DFT results

Ba2ZnMoO6 (Fm-3m) (under an applied pressure of 12 GPa) was studied in PBEsol, where its min. optical phonon freq. at Γ (imag. as negative) equals 120.8 1/cm, its average ε_∞ equals 5.506, its long-wavelength refractive index n_∞ averaged over polarisation directions equals 2.346 and its n_e − n_o equals 0.000.

Within LAK, a 2D sheet of BiSb5Se9 is found to have an IP of 5.54 eV.

Within GFN1-xTB (tight binding), a 2D sheet of MoSe2 (molybdenum(IV) selenide) (strained +1.5% along both in-plane axes) is found to have an average electron effective mass of 0.57 m_0.

Within PET-OMat-S+D3(BJ) (machine-learned potential), HgF2 (mercury difluoride) (P42/mnm) is found to have an average volume per atom of 17.3 Å³ per atom. Measurements on HgF2 (Fm-3m) find a volume of 14.17 Å³/atom (diffraction).

Within PBE, Fe2CoPd (P-6m2) is found to have an intraband plasma energy for polarisation parallel to the c axis of 4.554 eV, a ρ_0λ averaged over transport directions of 7.484 10⁻¹⁶ Ω m², a basal-plane ρλ of 6.114 10⁻¹⁶ Ω m² and a bulk resistivity × MFP, c direction of 13.56 10⁻¹⁶ Ω m².

La5YO9 (P3m1) was studied in MACE-MPA-0+D3(BJ) (machine-learned potential), where its average volume per atom equals 15.7 Å³ per atom.

Within r2SCAN+rVV10, AlB5Sb6 (P-62m) is found to have a DOS near E_F (about ±0.4 eV) of 0.111 states/eV per atom.

CaNiPCl (I-4m2) was studied in RPBE, where its average volume per atom equals 20.9 Å³ per atom.

Within PBE+D2, Mo3VS4Se4 (P3m1) is found to have a DOS near E_F (about ±0.4 eV) of 0.148 states/eV per atom, a spin polarization near E_F of -17.44 % and a largest single-site spin moment (m_max) of 0.657 μ_B.

Sn2ZrSiGe4 (Pm) was studied in r2SCAN+rVV10, where its average volume per atom equals 26.9 Å³ per atom.

Within HSEsol, TiGeSi2O8 (P3m1) (under an applied pressure of 15 GPa) is found to have a calculated band gap of 6.33 eV.

Within rVV10, Sn5Cu3O8 (P4mm) is found to have an average volume per atom of 16.7 Å³ per atom.

NiCuIn2 (C2/m) was studied in PBEsol, where its average volume per atom equals 17.3 Å³ per atom.

Within PBEsol+U, ordered Ba0.5Ca0.5HfO3 (Fm-3m) is found to have a B_0 of 171 GPa.

Pb3HfTi2O9 (Cmmm) was studied in r2SCAN, where its lattice parameter a equals 5.657 Å, its cell parameter along the b axis equals 16.96 Å, its c-axis lattice parameter equals 4.020 Å, its mass per unit volume equals 8.955 g/cm3, its average nearest-neighbour interatomic distance equals 2.099 Å and its shortest center-to-vertex distance in the O coordination polyhedron equals 1.914 Å.

Within r2SCAN, a 2D sheet of AsNbSe4 (in the AsNbS4 lattice) (remark: doubtful) is found to have a work function of 5.20 eV.

ordered Hf1.5Zr1.5SiO8 (C2) was studied in PBE, where its directionally averaged hole effective mass (harmonic mean) equals 2.333 m_0.

Within PBEsol, VTaO4 (P-4m2) (remark: without LO-TO splitting) is found to have a highest-frequency Γ mode without LO–TO splitting of 695 1/cm.

Within PBEsol, Mn2Co3Ni3 (P-4m2) (+1% uniaxial deformation along [001]) is found to have a DOS near E_F (about ±0.2 eV) of 1.462 states/eV per atom, a spin polarization near E_F of 17.83 % and a largest single-site spin moment (m_max) of 2.729 μ_B.

Within revPBE, V6SiAs (Pm-3) (remark: doubtful: it includes the strain energy of another functional's geometry) is found to have a formation enthalpy of -0.45 eV atom⁻¹.

InAlP2 (P-4m2) (-1.5% biaxial strain in the (001) plane, other dimensions held) was studied in GW (G₀W₀@PBE), where its calculated band gap equals 2.15 eV. When In0.5Al0.5P (zincblende random alloy, F-43m) is measured, the smallest direct gap is 2.6 eV (film, low-temperature optical absorption).

ordered GaP0.25As0.75 (Amm2) ((001) in-plane biaxial strain of +3%, no out-of-plane cell relaxation) was studied in r2SCAN (remark: without LO-TO splitting), where its highest-frequency Γ mode without LO–TO splitting equals 317 1/cm.

CaCdBr4 (P2/m) (+1.5% uniaxial deformation along [001]) was studied in PBE+D3(BJ), where its total energy per atom referenced to zero strain equals 0.669 meV per atom and its uniaxial stress (tension positive) equals 0.472 GPa.

Within PBE0@PBE, LuGaPAs (Pmm2) ((010) in-plane biaxial strain of +1.6%, no out-of-plane cell relaxation) is found to have a calculated E_g^dir of 2.109 eV.